gold indium manganese oxide (AuInMn3O8) (Cm, no. 8) by DFT-PBEsol => unit cell dimension a 10.71 angstrom, lattice parameter b 5.760 angstrom, c-axis lattice parameter 4.952 angstrom, calculated density 6.996 g cm⁻³, average nearest-neighbour interatomic distance 1.920 angstrom, conventional-cell β 110.0 degrees
ordered GaSe0.875S0.125 (Pm, no. 6) by HSE06@PBE => calculated min. direct gap 1.779 eV
TiNi4GeO8 (F-43m, no. 216), (111) plane strained biaxially by +1.5% by DFT-PBEsol => unit cell dimension a 8.275 angstrom, calculated density 5.668 g cm⁻³, average nearest-neighbour interatomic distance 1.884 angstrom, minimum distance from Ge to its nearest neighbors 1.806 angstrom, maximum distance from Ge to its first-shell neighbors 1.814 angstrom, ε_⊥ (normal to the (111) plane) -1.558 %
zinc blende GaP (F-43m, no. 216) by GFN1-xTB (tight binding) => volume per atom 22.5 Å³ per atom; vs experiment: volume 20.24 Å³/atom (diffraction)
ordered Mg0.75Zn0.25O (Pmmm, no. 47) by DFT-PBE => unit cell dimension a 3.024 angstrom, lattice parameter b 4.268 angstrom, c-axis lattice parameter 6.038 angstrom, calculated density 4.311 g cm⁻³, average nearest-neighbour interatomic distance 2.124 angstrom, minimum distance from Zn to its nearest neighbors 2.134 angstrom
lutetium gadolinium telluride (LuGdTe2) (R-3m, no. 166) by DFT-PBEsol => net magnetic moment μ 1.71 Bohr magnetons per atom
ordered Al0.75In0.25N (Pm-3m, no. 221), under an applied pressure of 9 GPa by DFT (LDA) => conduction-band effective mass 0.37 m_0
InGa2P2As (Imm2), +2.4% uniaxial strain along [100], other dimensions held by HSE06@PBE => calculated bandgap energy 1.39 eV
cubic perovskite NbBaO3 (Pm-3m, no. 221) by DFT-PBEsol => E_f -2.96 eV per atom
ordered Ga0.5Al0.5P (R3m, no. 160), (0001) plane strained biaxially by -3.6% by GFN1-xTB (tight binding) => volume per atom 20.8 Å³ per atom
CH (P-3m1, no. 164) by r2SCAN+rVV10 => volume per atom 6.3 Å³ per atom
Y2InGaO6 (P-6m2) by DFT-PBEsol => conduction-band effective mass 0.37 m_0
titanium zinc lead carbide (Ti4ZnPbC2) (P-6m2, no. 187) by DFT-PBEsol => D(E) averaged from about 0.2 eV below to about 0.2 eV above E_F 0.483 states/eV per atom
tungsten phosphide (WP) (P6_3mc, no. 186) by DFT-PBEsol => calculated density 11.27 g cm⁻³, average nearest-neighbour interatomic distance 2.389 angstrom, unit cell dimension a 2.995 angstrom, c-axis lattice parameter 8.146 angstrom, mean distance d_avg of the 4 nearest atoms from the P site 2.398 angstrom; vs experiment: WP (MnP-type, Pnma): density 12.3 g/cm³
Al3As2Sb (I-4m2, no. 119) by HSE06@PBE => calculated min. direct gap 1.888 eV
ordered Ba2Hg0.5Cd0.5Sn (R-3m, no. 166) by DFT-PBE => E_f -0.60 eV per atom
tungsten vanadium silicide (W3VSi5) (Imm2, no. 44) by SevenNet-0 (machine-learned potential) => volume per atom 13.7 Å³ per atom
h-BN (P6_3/mmc, no. 194), (0001) plane strained biaxially by +1% by HSE06@PBE => calculated min. direct gap 4.726 eV; vs experiment: BN (hexagonal (h-BN), P63/mmc): smallest direct gap 6.4 eV (film, 300 K, photocurrent spectroscopy)
low quartz (SiO2) by DFT (LDA) => volume per atom 12.2 Å³ per atom; vs experiment: volume 13.03 Å³/atom (diffraction)
NbAlCSi (R3m, no. 160) by SevenNet-l3i5 (machine-learned potential) (remark: doubtful: it relaxed to a cell whose proportions differ from the given one's by over 8%) => elastic tensor component C44 38.64 GPa, ν_VRH 0.363, longitudinal sound speed in the polycrystalline material 7.005 km s⁻¹, aggregate shear-wave velocity V_S 3.249 km s⁻¹, Debye temperature (elastic) 460.5 K
europium cadmium zinc phosphide (EuCdZnP2) (P3m1, no. 156) by MACE-MPA-0 (machine-learned potential) => Hill shear modulus 30.56 GPa, Young's modulus (Voigt–Reuss–Hill average) 78.68 GPa, elastic tensor component C11 111.5 GPa, elastic tensor component C12 40.52 GPa, elastic tensor component C13 42.02 GPa, elastic tensor component C33 86.47 GPa
lithium platinum osmium oxide (Li2PtOsO6) (R-3, no. 148), (0001) plane strained biaxially by -1% by MACE-MPA-0 (machine-learned potential) => strain energy E_s 1.287 meV/atom, mean in-plane stress (negative in compression) -2.076 GPa
MoSnTe4 (P-6m2) by LDA+SOC => D(E) averaged from about 0.2 eV below to about 0.2 eV above E_F 0.386 states/eV per atom
ordered Cd0.5Zn0.5Ga2O4 (F-43m, no. 216) by MACE-MPA-0 (machine-learned potential) => volume per atom 11.4 Å³ per atom